| Crystal | Symmetry | System | Functional | Remark | Result | experimental value |
|---|---|---|---|---|---|---|
| InGa2N3 | I-4m2 | -2% biaxial strain in the (001) plane | DFT-PBEsol | without LO-TO splitting | maximum zone-center phonon frequency (no LO-TO splitting) 668 cm^-1 | - |
| Pd₈GeSi₇ | Pm | - | DFT-PBE | - | ΔE_f -0.52 eV atom⁻¹ | - |
| Sn3Si4C3Ge4 | R3m | at 4 GPa | DFT (LDA) | - | density of states N(E) averaged over approximately E_F ± 0.4 eV 0.290 states/eV per atom | - |
| GeBr4 | P21/c | - | rev-vdW-DF2 | - | computed band-gap energy 2.64 eV | - |
| tetragonal BiOBr | P4/nmm | -0.75% uniaxial strain along [100] | rev-vdW-DF2 | - | computed band-gap energy 2.14 eV | unstrained BiOBr (P4/nmm): band gap = 2.75 eV |
| VMoSe₃S | P3m1 | - | PBE+D3(BJ) | - | a 3.245 Å; c 12.38 Å; theoretical density 6.117 g/cm3; mean nearest-neighbor separation 2.459 Å; shortest V nearest-neighbour distance 2.466 Å; longest center-to-vertex distance in the V coordination polyhedron 2.470 Å | - |
| Ge₃Sn₃N₈ | P-6 | - | HSE06@PBE | - | computed direct gap E_g,dir 1.982 eV | - |
| KNa₅NiO₄ | Cc | - | DFT-r2SCAN | - | computed E_g sampled on the k-grid (possibly larger than the full-zone gap, set to 0 when less than 0.1 eV) 0.34 eV | - |
| BVO₄ | I-4 | at 6 GPa | MS2 | - | hole effective mass m_h* harmonically averaged over directions 2.631 m₀ | - |
| MoSTe | - | sheet, -1% uniaxial strain along a shortest lattice vector | DFT-PBE | doubtful | average electron effective mass 0.70 m₀ | - |
| MgZnCl₄ | - | 2D sheet | DFT-PBEsol | - | a 3.568 Å; unit-cell parameter b 12.35 Å; mean nearest-neighbor separation 2.460 Å; vertical distance between the top and bottom atoms 2.767 Å | - |
| GeSiO₄ | C2 | -2% biaxial strain in the (001) plane | DFT (LDA) | - | strain-induced change in total energy 2.692 meV atom⁻¹; average of the two in-plane principal stresses (tension taken as positive) -1.579 GPa | - |
| ZnTe | - | +2.4% biaxial strain in the (001) plane, other dimensions held | GW (G0W0@PBEsol) | - | computed band-gap energy 1.58 eV | unstrained ZnTe (sphalerite, F-43m): band gap = 2.25 eV (at Γ) |
| Hf₃V₃Al₆C₁₀ | P-3m1 | - | DFT-PBE | - | density of states N(E) averaged over approximately E_F ± 0.4 eV 0.225 states/eV per atom | - |
| CuAu-ordered Ga2SbAs | P-4m2 | +1.6% biaxial strain in the (110) plane, other dimensions held | MACE-MPA-0 (machine-learned potential) | - | strain-induced change in total energy 4.767 meV atom⁻¹; average of the two in-plane principal stresses (tension taken as positive) 1.716 GPa | - |
| TiO₂ | P4₂/mnm | on the lattice of SnO2 | DFT-HSE06 | - | computed band-gap energy 2.86 eV | unstrained TiO2 (anatase, I41/amd): band gap = 3.2 eV |